First-principles data

When CsRb$_2$Ir$_3$S$_6$ (cesium rubidium iridium sulfide) (Cm, no. 8) is calculated with optB88-vdW, the calculated band gap is 1.23 eV.

We ran r²SCAN on ScIn$_2$GaN$_4$ (scandium indium gallium nitride) (C2/m, no. 12) and found that its a is 10.57 angstrom, its unit-cell edge length b is 3.197 angstrom, its lattice constant c is 5.544 angstrom, its ρ is 7.197 g/cm3, its mean NN distance is 2.214 angstrom and its β angle of the conventional unit cell is 99.72 degrees.

When SrGeS$_2$ (R$\bar{3}$m, no. 166) is calculated with GGA-PBEsol, the calculated smallest direct gap is 1.567 eV.

We ran MACE-MPA-0 (machine-learned potential) on CABB double perovskite (at 1 GPa) and found that its mean atomic volume is 36.6 A^3/atom.

We ran rev-vdW-DF2 on MnRu2Sn (R-3m) (on the lattice of MnRu2Ga) and found that its density of states within about 0.4 eV of the Fermi energy is 0.593 states/eV per atom and its highest spin magnetic moment among all atomic sites is 2.887 Bohr magnetons. Measurements on unstrained MnRu2Sn (Fm-3m) find an ordered moment of 3.4 μB (for Mn, 15 K, neutron powder diffraction).

We ran SOGGA on the Y-Au compound Y$_3$Au$_2$ (Cmmm, no. 65) (on the lattice of Y3Cu2) and found that its calculated band gap is 0.00 eV.

When Hf2AlSi2 (Immm) is calculated with HSE, the mean atomic volume is 16.7 A^3/atom.

When ordered In$_{0.5}$Al$_{0.5}$Te (Cm, no. 8) is calculated with GAM (remark: doubtful: it relaxed to a cell whose proportions differ from the given one's by over 8%), the ΔH$_f$ is -0.04 eV/atom.

When the Mg-Ti-Ta compound MgTiTa (P4/nmm, no. 129) is calculated with HSE, the density of states within about 0.2 eV of the Fermi energy is 0.628 states/eV per atom.

We ran HSE on hexagonal HoCo3B2 (P6/mmm, no. 191) (+3% uniaxial deformation along [11-20]) and found that its highest spin magnetic moment among all atomic sites is 3.961 Bohr magnetons. In experiments on unstrained HoCo3B2 (phase not stated), the ordered moment is 5.08 μB (for Ho, 4.5 K, neutron diffraction).

When LuCuSi (P63/mmc) is calculated with r²SCAN, the density of states within about 0.2 eV of the Fermi energy is 0.344 states/eV per atom.

We ran GGA-PBEsol on the Li-Ni compound LiNi (R$\bar{3}$m, no. 166) (remark: doubtful: the average over energy may be far from the value at the Fermi level itself, and can even change the other way) and found that its density of states within about 0.2 eV of the Fermi energy is 0.911 states/eV per atom.

We ran GGA-PBEsol on HgPb$_3$S$_2$Se$_2$ (Pmm2, no. 25) and found that its ΔH$_f$ is -0.41 eV/atom.

We ran GGA-PBEsol on HfPtNiGa (F-43m) and found that its mean atomic volume is 15.0 A^3/atom.

When zinc metasilicate (P$\bar{1}$, no. 2) is calculated with BEEF-vdW, the ΔH$_f$ is -2.14 eV/atom. Experimentally, ZnSiO3 (phase not stated) has a formation enthalpy of -1232 kJ/mol (298 K).

When Li2TlBiO4 (I-42m) is calculated with GAM (remark: doubtful: it relaxed to a cell whose proportions differ from the given one's by over 8%), the total (electronic + ionic) dielectric constant is 16.1.

When Ba$_2$SrBr$_6$ (barium strontium bromide) (P$\bar{6}$2m, no. 189) is calculated with PBE0, the calculated band gap is 5.50 eV.

We ran r²SCAN on SrAu$_2$Ge$_2$ (strontium gold germanide) (I4/mmm, no. 139) and found that its mean atomic volume is 22.2 A^3/atom. Experiment gives it a volume of 21.05 Å³/atom (diffraction).

When RbNaCdO$_2$ (rubidium sodium cadmium oxide) (C2/m, no. 12) is calculated with r²SCAN, the mean atomic volume is 18.4 A^3/atom.

We ran GGA-PBEsol on barium hexafluorostannate (Fm$\bar{3}$m, no. 225) and found that its softest optical mode frequency at q = 0 (negative if unstable) is 13.29 1/cm, its mean electronic dielectric constant ε$_∞$ is 1.889, its zero-frequency electronic refractive index (directional average) is 1.375 and its signed birefringence (n$_ε$ − n$_ω$) is 0.000.

When the Mg-Ir-Au compound Mg$_3$IrAu$_2$ (P4/mmm, no. 123) is calculated with GGA-PBEsol, the softest optical mode frequency at q = 0 (negative if unstable) is 60.19 1/cm, the phonon-limited in-plane resistivity ρ$_{ab}$ at 300 K is 8.413 micro-ohm cm, the c-axis resistivity due to electron-phonon scattering at 300 K is 6.298 micro-ohm cm, the λ$_{ep}$ is 0.237 and the conduction-electron mean free path at 300 K is 17.59 nm.

We ran r²SCAN on the Pd-In compound PdIn$_2$ (I4/mcm, no. 140) (+0.8% biaxial strain in the (100) plane) and found that its mean atomic volume is 20.6 A^3/atom.

We ran WC on Al3P2As (Cm) and found that its calculated band gap is 1.33 eV.

We ran rMS-RPBEl on the Zr-Rh-Cu-Al compound Zr$_3$RhCu$_2$Al$_3$ (P$\bar{6}$2m, no. 189) and found that its mean atomic volume is 16.9 A^3/atom.

When the Ni-Zn-Al compound Ni$_4$ZnAl$_3$ (P4/mmm, no. 123) is calculated with HSE (remark: doubtful: it includes the strain energy of another functional's geometry), the ΔH$_f$ is -0.61 eV/atom.

We ran PET-MAD-S 1.6 (machine-learned potential) on ZrTiPd2Cu2Al2 (P-4m2) and found that its bulk modulus K is 144 GPa.

We ran r²SCAN on CsKNb2O6 (R3m) and found that its ρ is 5.333 g/cm3, its mean NN distance is 2.063 angstrom, its a is 5.833 angstrom, its lattice constant c is 14.38 angstrom, its mean interatomic distance between potassium and its 12 nearest neighbouring atoms is 2.928 angstrom and its mean interatomic distance between cesium and its 12 nearest neighbouring atoms is 2.926 angstrom.

When Ba2Sr2SSe3 (Pmmm) is calculated with GGA-PBEsol, the mean electronic dielectric constant ε$_∞$ is 5.329 and the zero-frequency electronic refractive index (directional average) is 2.308.

We ran r²SCAN on Co3SiAl2 (P4/mmm) and found that its ρ is 6.494 g/cm3, its mean NN distance is 2.399 angstrom, its a is 2.795 angstrom, its lattice constant c is 8.476 angstrom and its ⟨d$_{NN}$⟩ (Si site, 8-fold coordination) is 2.364 angstrom.

When 4H-tin(IV) sulfide (P6$_3$mc, no. 186) is calculated with evGW0@r²SCAN, the calculated smallest direct gap is 2.678 eV. Experiment gives SnS2 (P-3m1) a smallest direct gap of 2.88 eV (optical measurement).

We ran TPSS on Cd3S2Te (Imm2) and found that its calculated band gap is 0.71 eV.

We ran GGA-PBEsol on full-Heusler MnFe$_2$Si (-0.8% biaxial strain in the (110) plane) and found that its mean atomic volume is 10.4 A^3/atom. Experimentally, unstrained MnFe2Si (Fm-3m) has a volume of 10.92 Å³/atom (diffraction).